Simulation summary

At the PBEsol+D4 level, fluorite CeO2 shows a cell volume per atom of 13 Å3/atom. Experimentally, it has a volume of 13.20 Å³/atom (diffraction).

According to HISS+SOC, Ca2HgSi (space group Fm-3m) (remark: without LO-TO splitting) has a highest phonon wavenumber at q = 0 (without LO–TO splitting) of 189 cm-1.

According to DFT (PBEsol), GaNbO4 (space group F-43m) (remark: without LO-TO splitting) has a highest phonon wavenumber at q = 0 (without LO–TO splitting) of 1017 cm-1.

At the DFT (r2SCAN) level, zinc-blende CdS (space group F-43m) (+1% uniaxial strain along [001], other dimensions held) shows an E(ε) − E(0) of 0.375 meV per atom and a longitudinal stress in uniaxial tension (+) or compression (−) of 0.739 GPa.

At the rMS-RPBEl level, Ti3ZnC (space group P63/mmc) shows an E_f of -0.4 eV per atom.

According to DFT (PBEsol), Rh3Sn (space group Fmmm) has a cell volume per atom of 15 Å3/atom.

According to DFT (PBEsol), KInS2 (space group I-4m2) has a directionally averaged hole effective mass (harmonic mean) of 1.129 m_0, a polycrystalline shear modulus in the Voigt-Reuss-Hill approximation of 15.11 GPa, a VRH-averaged elastic modulus E of 39.54 GPa, a C11 of 83.95 GPa and a C12 of 5.67 GPa.

At the DFT (PBEsol) level, ordered Na0.5Li1.5O (space group P-4m2) shows a mass per unit volume of 2.164 g/cm^3, a mean NN distance of 2.092 Å, a cell length a of 3.451 Å, a cell length c of 4.884 Å and an average nearest-neighbor distance at the 8-coordinate O site of 2.116 Å.

According to DFT (r2SCAN), Cs4TeHI (space group I4mm) has a cell volume per atom of 48 Å3/atom.

According to DFT (r2SCAN), In3GaAl2N6 (space group P3m1) (+1.2% (0001) biaxial strain) has an E(ε) − E(0) of 3.705 meV per atom and a mean biaxial stress (tension positive) of 3.706 GPa.

According to DFT (r2SCAN), Ba3BeN2O (space group P4/mmm) (remark: without LO-TO splitting) has a highest phonon wavenumber at q = 0 (without LO–TO splitting) of 1197 cm-1.

At the DFT (LDA) level, In2Ge2ScGaTe6 (space group C2) shows an E_f of -0.4 eV per atom.

According to DFT (PBEsol), TaAs (space group I41md) (+0.5% axial strain in the [001] direction) has a cell volume per atom of 17 Å3/atom.

According to DFT (LDA), Nb2Mn3Sn (space group R-3m) (remark: doubtful: it includes the strain energy of another functional's geometry) has an E_f of 0.1 eV per atom.

According to hybrid DFT (HSE06), BaTa2As2O11 (space group R-3m) (-1.2% biaxial strain in the (11-20) plane) has a calculated min. direct gap of 4.420 eV.

At the HISS+SOC level, Hg4Se3Te (space group R3m) (on the lattice of Cd4Se3Te) shows a calculated band gap of 0.0 eV.

According to hybrid DFT (HSE06), ScTiZr6Cu4 (space group I4mm) (+1.2% biaxial strain in the (001) plane) has a calculated band gap of 0.0 eV.

At the hybrid DFT (HSE06) level, MnRh2Al (space group Fm-3m) (remark: without LO-TO splitting) shows a highest phonon wavenumber at q = 0 (without LO–TO splitting) of 289 cm-1.

According to SevenNet-l3i5 (machine-learned potential), TiTaCu (space group P4/nmm) (at 9 GPa) has a min. optical phonon freq. at Γ (imag. as negative) of 84.96 cm-1.

According to DFT (r2SCAN), Co2Ni2GaHg3 (space group Fmmm) has a net magnetization of 0.4 μB/atom.

At the HISS level, Ba2Te2SeS (space group P1) (remark: doubtful: it includes the strain energy of another functional's geometry) shows an excess enthalpy over a mechanical mixture of P1 Ba2Se3S and P1 Ba2Te3S of 15.32 meV per atom.

At the DFT (LDA) level, InS (space group R-3m) (under +4.5% shear between [11-20] and [0001]) shows a min. optical phonon freq. at Γ (imag. as negative) of 44.93 cm-1.

At the r2SCAN+rVV10 level, Co3NCl2I (space group Pm) (remark: doubtful: two programs disagree under rVV10) shows a mass per unit volume of 5.098 g/cm^3, a cell parameter along the b axis of 3.511 Å, a cell length c of 6.282 Å and a β (conventional cell) of 91.39 deg.

At the DFT (LDA) level, TiAs2S6 (space group R3) ((0001) biaxial strain, ε∥ = +1.5%, ε⊥ = 0) shows a calculated band gap of 1.3 eV.

According to DFT (PBEsol), Pb3Si11 (space group I-4m2) has a C33 of 101.9 GPa, a C44 of 44.82 GPa, a Poisson's ratio from the Hill-averaged bulk and shear moduli of 0.287, a speed of sound (longitudinal, polycrystalline) of 4.995 km/s, a transverse elastic wave velocity in the polycrystal of 2.729 km/s and a θD from elastic constants of 316.4 K.

At the r2SCAN+D3(BJ) level, ordered LaSe0.25S0.75At (space group Cm) shows a me* of 1.40 m_0.

According to HSE06+D3, SbSBr (space group C2/m) (at 4 GPa) has a min. optical phonon freq. at Γ (imag. as negative) of 56.81 cm-1.

According to AM05, A15 Cr3Pt has a density of states within about 0.2 eV of the Fermi energy of 1.451 states/eV per atom.

According to DFT (PBEsol), LiNbO3-type ZnGeO3 (space group R3c) (under +1.8% shear between [1-100] and [11-20]) has a min. optical phonon freq. at Γ (imag. as negative) of 123.0 cm-1, a mean clamped-ion dielectric constant of 4.850 and a long-wavelength index of refraction (isotropic average) of 2.202.

According to r2SCAN+rVV10, MoSTe (space group Cm) has a calculated min. direct gap of 1.339 eV.

At the MACE-MPA-0 (machine-learned potential) level, InGa2AsSb2 (space group P3m1) ((10-10) biaxial strain, ε∥ = -4.5%, ε⊥ = 0) shows a min. optical phonon freq. at Γ (imag. as negative) of 29.66 cm-1.

According to MACE-MPA-0 (machine-learned potential), Mg2In2O5 (space group R3m) has a cell volume per atom of 13 Å3/atom.